double perovskite Ba2YbNbO6: calculated and measured properties

Lattice constant a: calculated: DFT (r2SCAN) 8.379 Å | expt.: 8.384 Å (powder X-ray diffraction)